{"compound": "ordered MoTe1.5S0.5", "space_group": "Cm, no. 8", "method": "r2SCAN+rVV10", "volume [Å³ per atom]": 23.9}
{"compound": "PtPdGe2", "space_group": "Pmn21", "method": "PBEsol", "volume [Å³ per atom]": 16.0}
{"compound": "Li2PtGa", "space_group": "F-43m", "method": "PBEsol", "volume [Å³ per atom]": 13.6, "lab value": "volume 13.97 Å³/atom (diffraction)"}
{"compound": "YScInAlN4", "space_group": "Pm, no. 6", "method": "PET-MAD-S 1.6 (machine-learned potential)", "volume [Å³ per atom]": 11.7}
{"compound": "SnPtS2Te2", "space_group": "P3m1, no. 156", "method": "PBE+D3(BJ)", "volume [Å³ per atom]": 22.9}
{"compound": "CsCl-type MgSc", "method": "PBEsol", "volume [Å³ per atom]": 22.6}
{"compound": "Ge6SnC", "space_group": "Cm", "method": "PBEsol", "volume [Å³ per atom]": 20.9}
{"compound": "ZrTa2", "space_group": "I4/mmm, no. 139", "method": "PBEsol", "volume [Å³ per atom]": 19.2}
{"compound": "ordered Al0.25Ga0.75F3", "space_group": "Im-3m, no. 229", "method": "PBEsol", "volume [Å³ per atom]": 13.5}
{"compound": "Nb2Cr2CN", "space_group": "P21/m", "method": "MACE-MPA-0 (machine-learned potential)", "volume [Å³ per atom]": 11.5}
{"compound": "TiNiGe2", "space_group": "Pmn21, no. 31", "method": "LDA", "volume [Å³ per atom]": 14.1}
{"compound": "SiGeAs2O", "space_group": "P21, no. 4", "method": "PBEsol", "volume [Å³ per atom]": 20.3}
{"compound": "Ti3Co3GeSi2", "space_group": "P-62m, no. 189", "method": "PBE", "volume [Å³ per atom]": 13.3}
{"compound": "ordered CdSe0.125S0.375Te0.5", "space_group": "P3m1, no. 156", "method": "PBEsol", "volume [Å³ per atom]": 29.8}
{"compound": "Bi2O2Se", "space_group": "I4/mmm, no. 139", "method": "PBEsol", "volume [Å³ per atom]": 18.2, "lab value": "volume 18.49 Å³/atom (diffraction)"}
{"compound": "TiGe3O8", "space_group": "Immm, no. 71", "method": "MACE-MPA-0 (machine-learned potential)", "volume [Å³ per atom]": 10.0}
{"compound": "BN", "space_group": "P-6m2, no. 187", "method": "LDA", "volume [Å³ per atom]": 8.6, "lab value": "BN (F-43m): volume 5.91 Å³/atom (diffraction)"}
{"compound": "Ti2C", "space_group": "Fd-3m, no. 227", "method": "MACE-MPA-0 (machine-learned potential)", "volume [Å³ per atom]": 13.3}
{"compound": "HfSnO4", "space_group": "Cmmm, no. 65", "method": "PBEsol", "volume [Å³ per atom]": 12.3}
{"compound": "Na2AgAs", "space_group": "Cmcm, no. 63", "method": "PBE", "volume [Å³ per atom]": 23.4, "lab value": "Na2AgAs (C2221): volume 22.60 Å³/atom (diffraction)"}
{"compound": "CuAl2-type Zr2Ni", "method": "MACE-MPA-0 (machine-learned potential)", "volume [Å³ per atom]": 18.7, "lab value": "volume 18.32 Å³/atom (diffraction)"}
{"compound": "NiAl3", "space_group": "Pnma", "method": "MACE-MPA-0 (machine-learned potential)", "volume [Å³ per atom]": 14.5}
{"compound": "HfTiGe2O8", "space_group": "Immm", "method": "PET-MAD-S 1.6 (machine-learned potential)", "volume [Å³ per atom]": 10.4}
{"compound": "Cu3RhCo2Al6", "space_group": "Cmmm, no. 65", "method": "PBEsol", "volume [Å³ per atom]": 12.4}